Computed values

Calculations on V2TaCrNb2C6 (C2) with GGA-PBEsol (remark: not the ground state) yield a V/N of 9.9 A^3/atom.
With LDA, we obtain for Sc3Zn4Si2 (P-62m) a V/N of 15.5 A^3/atom.
Calculations on SrS2 (Immm) with GGA-PBEsol yield a V/N of 25.5 A^3/atom.
With WC, we obtain for YTiGe (P4/nmm) a V/N of 20.4 A^3/atom. Experiment gives it a volume of 20.85 Å³/atom (diffraction).
With PET-OMat-S (machine-learned potential), we obtain for VPt2Al (Fm-3m) a V/N of 14.9 A^3/atom.
Calculations on Ca2NiAuN (P4/mmm) with GGA-PBEsol yield a V/N of 17.5 A^3/atom.
With SevenNet-l3i5 (machine-learned potential), we obtain for AgCuSb2S4 (I-42m) a V/N of 22.6 A^3/atom.
With r2SCAN+rVV10, we obtain for Fr2MnI2Cl4 (I4/mmm) (-1% biaxial strain in the (001) plane) a V/N of 32.4 A^3/atom.
Calculations on CdTl4P4S (R3m) with optB86b-vdW yield a V/N of 27.5 A^3/atom.
With HSE06, we obtain for Hg4SiGe3Te4 (P3m1) a V/N of 28.9 A^3/atom.
Calculations on GaAl5N6 (P3m1) with GGA-PBEsol yield a V/N of 10.6 A^3/atom.
With LDA, we obtain for HgMg3S4 (P-4m2) a V/N of 22.5 A^3/atom.
Calculations on Ni2As (P4/nmm) with r²SCAN yield a V/N of 12.4 A^3/atom.
With MACE-MPA-0+D3(BJ) (machine-learned potential), we obtain for K3NaS4O10 (Pm) a V/N of 16.8 A^3/atom.
Calculations on TiWS2Te2 (P-6m2) (-2% uniaxial strain along [11-20]) with r2SCAN+rVV10 yield a V/N of 22.1 A^3/atom.
With r2SCAN+D3(BJ), we obtain for Sn2ZrS3Se3 (P3m1) (at 2 GPa) a V/N of 23.1 A^3/atom.
Calculations on Rh2ZnGe (P4/mmm) with r²SCAN yield a V/N of 13.6 A^3/atom.
Calculations on MgYZn2Al (I-4m2) with LDA yield a V/N of 18.5 A^3/atom.
With GGA-PBEsol, we obtain for Cs2TeCl4Br2 (I4/mmm) a V/N of 33.1 A^3/atom.
With TM, we obtain for ZrNb2N (P4/nmm) a V/N of 15.3 A^3/atom.
With LDA, we obtain for ZrW3S7Se (P3m1) a V/N of 17.7 A^3/atom.
Calculations on anatase-type ZrO2 (I41/amd) (at 8 GPa) with SCAN yield a V/N of 13.8 A^3/atom. As measured, ZrO2 (P21/c) at ambient pressure has a volume of 11.73 Å³/atom (298 K, diffraction).
Calculations on Ti2NbFe2Pd (I4/mmm) with HSE06 yield a V/N of 13.9 A^3/atom.
With GGA-PBEsol, we obtain for VMo (Fd-3m) a V/N of 14.1 A^3/atom.
With LDA, we obtain for Ca2YS3 (P-3m1) a V/N of 20.8 A^3/atom.
Calculations on Ti3PdAg2 (P4/mmm) with r2SCAN+D3(BJ)-ATM yield a V/N of 16.4 A^3/atom.
Calculations on TiRhAs (F-43m) with GGA-PBEsol yield a V/N of 16.5 A^3/atom. In experiments on TiRhAs (Pnma), the volume is 14.88 Å³/atom (diffraction).
Calculations on Pb2CdI6 (P-31m) with r2SCAN+D3(BJ) yield a V/N of 41.1 A^3/atom.
Calculations on K3AgTe (P63/m) with GGA-PBEsol yield a V/N of 38.4 A^3/atom.
Calculations on LaInO3 (P63/mmc) (-1% uniaxial strain along [11-20]) with r2SCAN+SOC yield a V/N of 15.7 A^3/atom. As measured, unstrained LaInO3 (Pnma) has a volume of 13.97 Å³/atom (295 K, diffraction).
Calculations on antifluorite Mg2C (+1.5% biaxial strain in the (110) plane) with PET-OMat-S (machine-learned potential) yield a V/N of 13.9 A^3/atom.
Calculations on Ta2Pt (I4/mcm) with GGA-PBEsol yield a V/N of 17.3 A^3/atom.